First-principles data

HSE12 predicts that a freestanding sheet of In1 S3 Si1 has a calculated largest gap near EF of 2.735 eV and a calculated energy of the lowest unoccupied state relative to the highest occupied state of 2.735 eV.
PBEsol gives a Zn-for-Al substitution (6-fold site) in mullite-type Bi2Al4O9 (1 in 8) a calculated largest gap near EF of 2.582 eV and a calculated energy of the lowest unoccupied state relative to the highest occupied state of 0.000 eV.
HSE06 gives a neutral Si interstitial in Ge1 Si7 Sn8 [P-4] (32-atom cell) a calculated largest gap near EF of 0.298 eV and a calculated energy of the lowest unoccupied state relative to the highest occupied state of 0.298 eV.
HISS+SOC gives Ga7AlP3As5 [Cm] a calculated largest gap near EF of 2.115 eV and a calculated energy of the lowest unoccupied state relative to the highest occupied state of 2.115 eV.
HSE06 predicts that a neutral O monovacancy (site 3 of 4) in Cd3 Mg3 O8 Zn2 [C2/m] (32-atom cell) has a calculated largest gap near EF of 1.545 eV and a calculated energy of the lowest unoccupied state relative to the highest occupied state of 1.545 eV.
As measured, Sr2SnO4 (Cmce) has an optical gap of 4.6 eV (roughly, at an unstated temperature, by optical absorption). LDA gives Sr2SnO4 [P42/ncm] a calculated largest gap near EF of 2.917 eV and a calculated energy of the lowest unoccupied state relative to the highest occupied state of 2.917 eV.
HSE03 gives Al1 As3 In2 [Pm] a calculated largest gap near EF of 0.901 eV and a calculated energy of the lowest unoccupied state relative to the highest occupied state of 0.901 eV.
PBEsol0 predicts that neutral antisite Se on the S sublattice in Cd2 Hg1 S2 Se1 [I-4m2] (30-atom cell) has a calculated largest gap near EF of 1.911 eV and a calculated energy of the lowest unoccupied state relative to the highest occupied state of 1.911 eV.
HISS gives CaY2SnO6 [R3] a calculated largest gap near EF of 6.398 eV and a calculated energy of the lowest unoccupied state relative to the highest occupied state of 6.398 eV.
HSE06+D3(BJ) predicts that Mo2 Nb1 Re1 S8 [Imm2] has a calculated largest gap near EF of 1.210 eV and a calculated energy of the lowest unoccupied state relative to the highest occupied state of 1.210 eV.
Measurements on BiO2 (C2/c) find a band gap of 2.0 eV (powder). HSE06 predicts that BiO2 [C2/c] has a calculated largest gap near EF of 2.347 eV and a calculated energy of the lowest unoccupied state relative to the highest occupied state of 2.347 eV.
HSE06 predicts that a neutral Se interstitial in Ca8 N4 Se1 [I-4m2] (26-atom cell) has a calculated largest gap near EF of 0.520 eV and a calculated energy of the lowest unoccupied state relative to the highest occupied state of 0.000 eV.
Measurements on undoped CdSiAs2 (I-42d) find a band gap of 1.55 eV. HSE06 predicts that a Nb-for-Si substitution in chalcopyrite cadmium silicon arsenide (1 in 8) (remark: doubtful) has a calculated largest gap near EF of 0.840 eV, a total magnetization of the cell of 1 μ_B and a maximum local spin moment of 0.725 μ_B.
DD-r2SCANH gives Bi1 N1 O5 Sr1 [P1] a calculated largest gap near EF of 4.833 eV and a calculated energy of the lowest unoccupied state relative to the highest occupied state of 4.833 eV.
PBEsol gives a Mn-for-Cr substitution in a sheet of chromium triiodide (CrI3) (1 in 8) a calculated largest gap near EF of 0.835 eV and a calculated energy of the lowest unoccupied state relative to the highest occupied state of 0.000 eV.
PBEsol gives S substituting for Se (site 2 of 3) in CdZn5Se3Te3 [Cm] (1 in 9) a calculated largest gap near EF of 0.900 eV and a calculated energy of the lowest unoccupied state relative to the highest occupied state of 0.900 eV.
TM predicts that BeZnTe2 [Cm] has a calculated largest gap near EF of 2.042 eV and a calculated energy of the lowest unoccupied state relative to the highest occupied state of 2.042 eV.
rVV10 gives Ge1 S7 Sb4 [P21/m] a calculated largest gap near EF of 0.999 eV and a calculated energy of the lowest unoccupied state relative to the highest occupied state of 0.999 eV.
HSE06+D3(BJ) gives a Si-for-B substitution in B2 Ca1 H16 N4 [C2/m] (1 in 6) a calculated largest gap near EF of 4.555 eV, a calculated energy of the lowest unoccupied state relative to the highest occupied state of 1.765 eV, a total magnetization of the cell of 1 μ_B and a maximum local spin moment of 0.071 μ_B.
HSE06 gives neutral antisite Na on the La sublattice (site 1 of 2) in La2 Na1 O6 Ta1 [R3] (30-atom cell) (remark: doubtful: the cell, or its vacuum, may be too small for this result) a calculated largest gap near EF of 3.120 eV, a calculated energy of the lowest unoccupied state relative to the highest occupied state of 2.077 eV and a maximum local spin moment of 0.693 μ_B.
B1WC gives a Pb-for-Sb substitution in Ca1 Sb1 Sr1 [I4/mmm] (1 in 10) (remark: doubtful) a calculated largest gap near EF of 0.492 eV and a calculated energy of the lowest unoccupied state relative to the highest occupied state of 0.492 eV.
HSE06 predicts that Ac1 Cl4 K1 [P4/mmm] has a calculated largest gap near EF of 5.844 eV and a calculated energy of the lowest unoccupied state relative to the highest occupied state of 5.844 eV.
DD-RSH-CAM predicts that P substituting for O (site 2 of 3) in CsLi2H3O3 [P21/m] (16.7% P) (remark: doubtful) has a calculated largest gap near EF of 3.481 eV.
When Ba2 Bi1 O6 Ta1 (R-3) is measured, the band gap is 3.2 eV (film, 40 nm, optical absorption). HSE06 gives a Ru-for-Ta substitution in Ba2 Bi1 O6 Ta1 [R-3] (1 in 4) a calculated largest gap near EF of 1.693 eV, a calculated energy of the lowest unoccupied state relative to the highest occupied state of 1.693 eV, a total magnetization of the cell of 3 μ_B and a maximum local spin moment of 1.915 μ_B.
r2SCAN gives a Ga-for-In substitution in In1 Mn2 O6 Sc1 [R3] (1 in 4) a calculated largest gap near EF of 0.823 eV and a calculated energy of the lowest unoccupied state relative to the highest occupied state of 0.309 eV.
In experiments on AgInS2 (chalcopyrite, I-42d), the band gap is 1.88 eV (300 K, direct). HSE06 gives silver indium sulfide (AgInS2) [R3m] a calculated largest gap near EF of 1.509 eV and a calculated energy of the lowest unoccupied state relative to the highest occupied state of 1.509 eV.
Experimentally, HfS3 (P21/m) has an optical gap of 2.8 eV (ZrSe3 type, optical absorption). HSE06+D3(BJ) predicts that hafnium trisulfide (HfS3) [P21/m] has a calculated largest gap near EF of 1.959 eV and a calculated energy of the lowest unoccupied state relative to the highest occupied state of 1.959 eV.
HSE06 gives a Sn-for-Al substitution in Al1 Cu1 Hg2 Te4 [Pmn21] (1 in 4) a calculated largest gap near EF of 0.447 eV and a calculated energy of the lowest unoccupied state relative to the highest occupied state of 0.000 eV.
r2SCAN gives a neutral La monovacancy in La2 O6 Pd1 Zn1 [R-3] (30-atom cell) (remark: doubtful) a calculated largest gap near EF of 1.114 eV.
r2SCAN+D3(BJ) predicts that a neutral N vacancy (site 4 of 5) in Sc2GaAl2N5 [R3m] (40-atom cell) has a calculated largest gap near EF of 0.996 eV and a calculated energy of the lowest unoccupied state relative to the highest occupied state of 0.000 eV.
r2SCAN gives an O-for-F substitution in potassium hexafluorophosphate (KPF6) [R-3] (8.33% O) a calculated largest gap near EF of 5.202 eV and a calculated energy of the lowest unoccupied state relative to the highest occupied state of 2.054 eV.
PBEsol predicts that a neutral Ti monovacancy (site 1 of 3) in Ge2 Pt5 Si3 Ti5 [Imm2] (30-atom cell) has a calculated largest gap near EF of 0.387 eV and a calculated energy of the lowest unoccupied state relative to the highest occupied state of 0.000 eV.